## SnS (Fddd)
r2SCAN+rVV10 results
V/N: 24.7 Å³ per atom
measured: SnS (Pnma): volume = 24.31 Å³/atom (diffraction)